Benchmark for ThOs2Si2 (I4/mmm)

Lattice constant a: calculated: DFT (r2SCAN) 4.225 Å | experiment: 4.19 Å
Lattice constant c: calculated: DFT (r2SCAN) 9.757 Å | experiment: 9.81 Å